First-principles data

We ran LDA on γ-AlLiO2 and found that its lattice parameter a is 5.102 Å and its unit-cell parameter c is 6.168 Å. Measurements on AlLiO2 (P41212) find a = 5.169, c = 6.268 Å.
We ran r2SCANh on cubic CoSe2 and found that its lattice parameter a is 5.918 Å. Measurements on CoSe2 (Pa-3) find a = 5.859 Å.
When CdNa2Ge2Se6 (space group Cc) is calculated with HSEsol, the lattice parameter a is 7.607 Å, the unit-cell edge length b is 13.179 Å, the unit-cell parameter c is 12.072 Å and the β is 98.75 degrees.
When γ-Si3N4 (space group Fd-3m) is calculated with optB88-vdW, the lattice parameter a is 7.788 Å. In the lab, it shows a = 7.8 Å (γ, powder, X-ray diffraction).
When CsOH (space group Cmc2_1) is calculated with vdW-DF3-opt2, the lattice parameter a is 4.313 Å, the unit-cell edge length b is 11.292 Å and the unit-cell parameter c is 4.408 Å.
We ran r2SCAN on Ba2B6O9(OH)4 (space group P21) and found that its lattice parameter a is 6.837 Å, its unit-cell edge length b is 8.721 Å, its unit-cell parameter c is 8.474 Å and its β is 100.68 degrees.
When vacancy-ordered double perovskite Rb2TeBr6 (space group Fm-3m) is calculated with rev-vdW-DF2, the lattice parameter a is 10.740 Å. Measurements on it find a = 10.713 Å (X-ray diffraction).
When KSb5S8 (space group Pc) is calculated with r2SCAN, the lattice parameter a is 8.353 Å, the unit-cell edge length b is 19.694 Å, the unit-cell parameter c is 12.356 Å and the β is 131.64 degrees.
We ran r2SCAN+D3 on NiSO4·H2O (space group C2/c) and found that its lattice parameter a is 6.741 Å, its unit-cell edge length b is 7.627 Å, its unit-cell parameter c is 7.356 Å and its β is 117.22 degrees. Measurements on it find a = 6.829, b = 7.605, c = 7.463 Å (monoclinic kieserite type (alpha), single crystal, 293 K, C2/c setting, single-crystal XRD, on the paper's own axes).
When C15 Ir2La is calculated with SCAN, the lattice parameter a is 7.647 Å. Experiment gives it a = 7.686 Å (C15 Cu2Mg type).
When Zn2MoO7Te (space group P2_1) is calculated with r2SCAN+D3 (remark: D3 may have made this false), the lattice parameter a is 5.152 Å, the unit-cell edge length b is 8.296 Å, the unit-cell parameter c is 7.212 Å and the β is 98.99 degrees.
We ran optB86b-vdW on beta-RuP4 (space group P-1) and found that its lattice parameter a is 4.736 Å, its unit-cell edge length b is 7.176 Å, its unit-cell parameter c is 7.560 Å, its lattice angle α is 111.10 degrees, its β is 90.39 degrees and its unit cell angle ∠(a, b) is 100.49 degrees. Experiment gives RuP4 (P-1) a = 4.713 Å (diffraction, on the paper's own axes).
When LiBH4 (space group Pnma) is calculated with PBE, the lattice parameter a is 7.289 Å, the unit-cell edge length b is 4.390 Å and the unit-cell parameter c is 6.626 Å.
We ran r2SCAN0 on CdNa2Ge2S6 (space group Cc) and found that its lattice parameter a is 7.341 Å, its unit-cell edge length b is 12.650 Å, its unit-cell parameter c is 11.613 Å and its β is 98.70 degrees.
We ran PBE on Hg3Tl2Se4 (space group C2/c) and found that its lattice parameter a is 12.615 Å, its unit-cell edge length b is 6.973 Å, its unit-cell parameter c is 14.160 Å and its β is 113.38 degrees.
When In4Se3 (space group Pnnm) is calculated with vdW-DF-cx, the lattice parameter a is 12.281 Å, the unit-cell edge length b is 15.042 Å and the unit-cell parameter c is 4.128 Å. Measurements on it find a = 15.287, b = 12.306, c = 4.08 Å (powder X-ray diffraction, on the paper's own axes).
When rock-salt SrSe (space group Fm-3m) is calculated with vdW-DF2, the lattice parameter a is 6.408 Å. In the lab, it shows a = 6.243 Å (NaCl type, 298 K).
We ran r2SCAN+rVV10 on Cu2CsI3 (space group Cmcm) and found that its lattice parameter a is 10.077 Å, its unit-cell edge length b is 13.066 Å and its unit-cell parameter c is 6.178 Å. As measured, Cu2CsI3 (Cmcm) has a = 10.505, b = 13.147, c = 6.072 Å (diffraction, on the paper's own axes).
We ran BLYP on ZnCs2Ge3Te8 (space group P2_12_12_1) (remark: it relaxed far from the starting structure) and found that its lattice parameter a is 8.582 Å, its unit-cell edge length b is 16.681 Å and its unit-cell parameter c is 19.321 Å. Experiment gives it a = 8.134, b = 13.114, c = 18.826 Å (293 K, diffraction, on the paper's own axes).
We ran PBEsol on cubic In2O3 and found that its lattice parameter a is 10.162 Å. Measurements on it find a = 10.14 Å (cubic).
We ran AM05 on Cs-I and found that its lattice parameter a is 6.177 Å. Experimentally, Cs (Im-3m) has a = 6.045 Å (bcc, probably low temperature).
We ran optB88-vdW on ZnAl2O4 spinel (space group Fd-3m) and found that its lattice parameter a is 8.144 Å. Experimentally, it has a = 8.086 Å (spinel, X-ray diffraction).
We ran r2SCAN on Ga3Nb5 (space group I4/mcm) and found that its lattice parameter a is 10.316 Å and its unit-cell parameter c is 5.056 Å. Experiment gives it a = 10.32, c = 5.06 Å (W5Si3 type).
We ran PBE on cubic CdSe (space group F-43m) and found that its lattice parameter a is 6.196 Å. Measurements on CdSe (F-43m) find a = 6.04 Å (zincblende).
When GaCl3 (space group C2/m) is calculated with HSE06, the lattice parameter a is 12.890 Å, the unit-cell edge length b is 7.516 Å, the unit-cell parameter c is 7.615 Å and the β is 127.86 degrees.
When orthorhombic HfPbO3 (space group Pbam) is calculated with MS2, the lattice parameter a is 5.839 Å, the unit-cell edge length b is 11.692 Å and the unit-cell parameter c is 8.155 Å. Measurements on it find a = 5.84, b = 11.7, c = 8.19 Å (single crystal, 295 K, single-crystal X-ray diffraction, on the paper's own axes).
We ran revPBE+D3 on beta-PdH and found that its lattice parameter a is 4.048 Å. In the lab, it shows a = 4.085 Å (fcc).
When YFe3 (space group R-3m) is calculated with PBE, the lattice parameter a is 5.087 Å and the unit-cell parameter c is 24.260 Å. When it is measured, a = 5.133, c = 24.6 Å (PuNi3 type).
We ran HSE06+D3 on LiClO4 (space group Pnma) and found that its lattice parameter a is 8.601 Å, its unit-cell edge length b is 6.733 Å and its unit-cell parameter c is 4.787 Å. When it is measured, a = 8.645, b = 6.851, c = 4.825 Å (173 K, diffraction, on the paper's own axes).
When B3 BeSe is calculated with revPBE+D3, the lattice parameter a is 5.073 Å. Experimentally, it has a = 5.14 Å (cF8).
When Al2MnO4 spinel (space group Fd-3m) is calculated with AM05, the lattice parameter a is 8.201 Å. Experiment gives it a = 8.21 Å (cubic normal spinel, 300 K, powder X-ray diffraction).
We ran vdW-DF3-opt2 on In2La2BaS7 (space group Pbam) and found that its lattice parameter a is 11.558 Å, its unit-cell edge length b is 12.355 Å and its unit-cell parameter c is 4.065 Å.